Simulation summary

formula & symmetry & case & theory & V/N [Å³/atom] & experiment \\
\hline
AuCl3 & P21/c & -0.5% uniaxial strain along [100] & r2SCAN+D3(BJ) & 25.9 & unstrained AuCl3 (P21/c): volume 26.81 Å³/atom (diffraction) \\
ordered Ga$_{4.5}$In$_{1.5}$N & #164 & - & HISS & 18.3 & - \\
Ga$_{2}$Te$_{5}$ & #87 & - & HSE06 & 32.5 & - \\
fcc Cu & - & - & HSE06 & 11.9 & volume 11.81 Å³/atom (diffraction) \\
Hf4InGa & Cmmm & - & r²SCAN & 20.8 & - \\
AlAsO$_{4}$ & #4 & - & r²SCAN & 14.6 & AlAsO4 (P3121): volume 13.63 Å³/atom (293 K, diffraction) \\
Ti$_{2}$MoSn & #131 & - & PBEsol & 16.8 & - \\
HfCuGa & #62 & - & PBEsol & 15.6 & - \\
YLaAl$_{4}$ & #216 & - & AM05 & 20.8 & - \\
HfRu2Cu & P4/mmm & - & PBEsol & 14.3 & - \\
Ta8Co2AlGa & P422 & -2% biaxial strain in the (001) plane & HSE06 & 15.8 & - \\
Co$_{2}$MgSi & #225 & - & PBEsol & 11.2 & - \\